Computed values

Task: estimate the r2SCAN result for Zn_S^0 in tetragonal Be2Zn3SSe4 (I-4m2) (50-atom supercell).
Answer: calculated widest gap near the Fermi level 1.306 eV and calculated gap between filled and empty levels 0.927 eV

Task: estimate the HSE06 result for monoclinic Lu5Ir2(0 0 1) surface (C2/c) (thickness t = 3.5 Å) (remark: doubtful: it includes the strain energy of another functional's geometry).
Answer: surface energy 1.18 J/m²

Q: What does PBEsol give for Sc4Ag2LiMg (Amm2)?
A: The volume is 20.2 Å³ per atom.

Task: estimate the MACE-MPA-0 (machine-learned potential) result for tetragonal Ag3Cu2(1 1 0) surface (I4/mmm) (thickness t = 4.0 Å).
Answer: surface energy 0.94 J/m²

Task: estimate the r2SCAN result for Ca_Lu in scheelite-type LuVO4 (1-in-4 replacement).
Answer: calculated widest gap near the Fermi level 2.913 eV and calculated gap between filled and empty levels 0.000 eV
Experimentally, undoped LuVO4 (I41/amd) has a band gap of 3.76 eV (optical absorption).

Q: What does WC give for rhombohedral MgScS2(11-20) surface (R-3m) (thickness t = 3.6 Å)?
A: The work function is 2.69 eV.

Q: What does HSE06 give for monoclinic In2Ga3P5 (C2)?
A: The calculated widest gap near the Fermi level is 2.154 eV and the calculated gap between filled and empty levels is 2.154 eV.
In the lab, Ga0.6In0.4P (alloy, F-43m) shows a band gap of 1.85 eV (approximate, 30-35 nm film made by In ion implantation into GaP(111) and annealing).

Task: estimate the HSE06 result for rhombohedral SrIrRh2Ga4 (R-3m).
Answer: density of states within about 0.4 eV of the Fermi level 0.308 states/eV per atom

Q: What does PET-MAD-S 1.6 (machine-learned potential) give for orthorhombic BaCrO4(1 0 0) surface (Cmcm) (thickness t = 7.7 Å)?
A: The surface energy is 0.27 J/m².

Task: estimate the HSE06 result for V_Zn^0 (site 1 of 2) in monoclinic CaPt2Zn (C2/m) (36-atom supercell, referenced to the pure elements) (remark: doubtful: it includes the strain energy of another functional's geometry).
Answer: defect formation energy 2.07 eV

Q: What does PBEsol give for V_S^0 (site 1 of 2) in rhombohedral Y8GeP3S4 (R-3m) (32-atom supercell)?
A: The density of states within about 0.4 eV of the Fermi level is 0.292 states/eV per atom.

Task: estimate the r2SCAN result for a (100)-oriented slab of Pd2Au2Bi (~14 Å thick, indexed on the ordered crystal's axes, outermost Au replaced by Cu).
Answer: density of states within about 0.2 eV of the Fermi level 0.419 states/eV per atom

Task: estimate the PBEsol result for Au_Pd in tetragonal LaRhPdGa2 (I-4m2) (1-in-5 replacement).
Answer: substitution energy 0.61 eV

Task: estimate the LDA result for smirnite (Bi2TeO5) (remark: doubtful: it includes the strain energy of another functional's geometry).
Answer: energy of formation -1.51 eV per atom

Task: estimate the PBEsol result for Ti substituting for Sn in BaLa2SnO6 (P21/c) (1 in 4).
Answer: substitution energy -4.16 eV

Task: estimate the r2SCAN result for trigonal TiSi2C3(11-20) surface (P3m1) (thickness t = 4.7 Å).
Answer: work function 4.55 eV

Q: What does r²SCAN+D3(BJ) give for an ultrathin sheet of 1T-TiSSe (1 layer thick)?
A: The energy of formation is -1.36 eV per atom.

Task: estimate the PBEsol result for cubic Ti3Ga2N(0 0 1) surface (P4132) (thickness t = 8.5 Å).
Answer: density of states within about 0.2 eV of the Fermi level 0.754 states/eV per atom

Task: estimate the vdW-DF-C09 result for tetragonal Mg2Sc3Hf (P4/mmm).
Answer: volume 22.7 Å³ per atom

Task: estimate the LDA result for rhombohedral Sr2ScBiO6 (R-3) (remark: doubtful: it includes the strain energy of another functional's geometry).
Answer: energy of formation -2.80 eV per atom

Q: What does optPBE-vdW give for MgIrP (P-62m)?
A: The energy of formation is -0.59 eV per atom.

Task: estimate the r2SCAN result for the (110) surface of FeF2 (C2/m) (12.0 Å film) (remark: not the ground state).
Answer: net moment 1.33 μB per atom

Q: What does HSEsol give for rhombohedral KTlI2(11-20) surface (R-3m) (thickness t = 9.8 Å)?
A: The calculated smallest direct gap is 3.773 eV.

Task: estimate the LAK result for O_N (site 3 of 5) in trigonal Nb5V3C3N5 (P3m1) (O doping level: 20%).
Answer: density of states within about 0.4 eV of the Fermi level 0.396 states/eV per atom